First-principles data

formula  space group  system  theory  remark  calculated E$_{gap}$ [eV]  lab value
Al3F11  C2/m  -  DFT-r2SCAN  -  4.5  -
Ag$_{23}$Hg(AsO$_4$)$_7$(SO$_4$)  P1  non-spin-polarized  DFT-HSE06  -  1.5  -
MgCdZn2Te4  I-42m  -  r2SCAN+rVV10  -  1.8  -
Cd3AsTe2  Cmc21  -  r2SCAN+rVV10  -  0.0  -
Pb2UO5  P21/c  -  HSE06+D3  -  3.1  -
Zr8O3N2  C2/m  -  DFT-r2SCAN  -  0.0  -
RbGeP  R3m  -  HSE06+D3  -  1.2  -
TiF4  P1  -  r2SCAN+U+rVV10  -  4.3  -
BaAg$_2$SiTe$_4$  I222  -  DFT-HSE06  -  0.6  -
Ca$_9$CdO$_{10}$  C2/m  -  DFT-HSE06  -  4.9  -
sodium ditungstate  Cmc2$_1$  -  DD-r2SCANH with spin-orbit coupling  -  4.4  -
Sc2Ti19Al39  Pmmm  -  DFT-r2SCAN  -  0.0  -
Ba$_3$InRu$_2$O$_9$  P6$_3$/mmc  -  DFT-HSE06  -  1.6  -
Pb$_8$Cd(BO$_3$)$_6$  R-3  -  DFT-HSE06  -  4.0  -
CaLaBiHfO$_6$  R3  -  DFT-HSE06  -  4.3  -
Na$_6$TiO$_4$(O$_2$)$_2$  P2$_1$/m  -  DFT-r2SCAN  -  0.5  -
Sr$_4$Zn$_2$Ta$_2$O$_{11}$  Cm  -  DFT-HSE06  -  4.0  -
Hg3ZnTe4  I-42m  -  DFT-HSE06  -  0.5  -
Cu3AsS4  I-42m  -  an optimally tuned hybrid with spin-orbit coupling  -  1.1  band gap 1.2 eV
Pb8Tb18RuI18  P-3m1  -  DFT-HSE06  4f levels left out  0.0  -
Sn$_4$TeBr$_6$  R3  -  G0W0 with spin-orbit coupling  -  2.7  -
BiNb$_7$Mo$_4$O$_{32}$  P1  -  DFT-HSE06  -  2.6  -
Cs$_4$MgS$_3$  P2$_1$  -  r2SCAN+rVV10  -  2.8  -
Bi$_3$SnTa$_3$WO$_{16}$  P-1  -  DFT-HSE06  -  2.6  -